Simulation summary

Task: estimate the r2SCAN+rVV10 result for ordered HgS0.5Te0.5 [P-4m2, No. 115] (uniaxially strained by +1% along [001]).
Answer: mean atomic volume 30 Å^3/atom

Q: What does MACE-MPA-0 (machine-learned potential) give for KZn4BiO3 [P-6m2]?
A: The mean atomic volume is 19 Å^3/atom.

Q: What does PBEsol give for Ni2SeS [P-6m2]?
A: The mean atomic volume is 14 Å^3/atom.

Q: What does LDA give for Cu2ScAlO4 [C2/m, No. 12]?
A: The mean atomic volume is 11 Å^3/atom.

Task: estimate the optB88-vdW result for NbW3Se8 [Pmm2, No. 25].
Answer: mean atomic volume 22 Å^3/atom

Q: What does PBE give for Rb3TiF7 [P4/mbm, No. 127]?
A: The mean atomic volume is 19 Å^3/atom.
Measurements on it find a volume of 18.28 Å³/atom (diffraction).

Q: What does PBE give for face-centered cubic Ir?
A: The mean atomic volume is 14 Å^3/atom.
In experiments on it, the volume is 14.15 Å³/atom (diffraction).

Task: estimate the PBEsol result for IrPtSi4 [R-3m, No. 166] (P = 2 GPa).
Answer: mean atomic volume 15 Å^3/atom

Task: estimate the LDA result for CrCoCl6 [R3, No. 146].
Answer: mean atomic volume 19 Å^3/atom

Q: What does MACE-MPA-0 (machine-learned potential) give for SrMgO2 [Pnma]?
A: The mean atomic volume is 14 Å^3/atom.

Q: What does r2SCAN give for WC-type MoP (+2.4% (0001) biaxial strain)?
A: The mean atomic volume is 15 Å^3/atom.
As measured, unstrained MoP (P-6m2) has a volume of 14.35 Å³/atom (diffraction).

Q: What does LDA give for LaYO3 [P3m1, No. 156]?
A: The mean atomic volume is 14 Å^3/atom.

Q: What does GFN1-xTB (tight binding) give for ordered Sn0.125Si0.375Ge0.5 [P3m1, No. 156] (+1.2% (0001) biaxial strain)?
A: The mean atomic volume is 25 Å^3/atom.

Task: estimate the PBE result for ErMnGe3 [P63/mmc, No. 194].
Answer: mean atomic volume 18 Å^3/atom

Q: What does PET-OMAD-S (machine-learned potential) give for VMo2TaC4 [R3m, No. 160]?
A: The mean atomic volume is 10 Å^3/atom.

Task: estimate the SevenNet-0 (machine-learned potential) result for HfSiC2 [P63mc, No. 186].
Answer: mean atomic volume 13 Å^3/atom

Task: estimate the PET-MAD-S 1.6 (machine-learned potential) result for Chevrel-phase NaMo6Se8 (+2.4% (0001) biaxial strain).
Answer: mean atomic volume 22 Å^3/atom
Experiment gives unstrained NaMo6Se8 (R-3) a volume of 20.66 Å³/atom (300 K, diffraction).

Q: What does PBE give for ordered Ta0.5Nb0.5N [P-3m1, No. 164]?
A: The mean atomic volume is 11 Å^3/atom.

Q: What does PBE give for tetragonal Mn2Sb?
A: The mean atomic volume is 16 Å^3/atom.
As measured, it has a volume of 18.17 Å³/atom (diffraction).

Task: estimate the PET-MAD-S 1.6+D3(BJ) (machine-learned potential) result for InF3 [R-3c, No. 167].
Answer: mean atomic volume 14 Å^3/atom
In experiments on it, the volume is 15.19 Å³/atom (diffraction).

Task: estimate the EAM (force field) result for TaW7 [C2/m] (-2.25% biaxial strain in the (001) plane).
Answer: mean atomic volume 16 Å^3/atom

Task: estimate the PBE+D3(BJ) result for 3R-WSe2 [R3m, No. 160] (P = 3 GPa).
Answer: mean atomic volume 19 Å^3/atom
Experimentally, WSe2 (P63/mmc) at ambient pressure has a volume of 20.15 Å³/atom (diffraction).

Task: estimate the PBEsol result for ordered Mg0.5Zn0.5WO4 [P2, No. 3] (uniaxially strained by +1% along [001]).
Answer: mean atomic volume 11 Å^3/atom

Q: What does PBE+D3(BJ) give for Ga3Se2S [Cm, No. 8]?
A: The mean atomic volume is 23 Å^3/atom.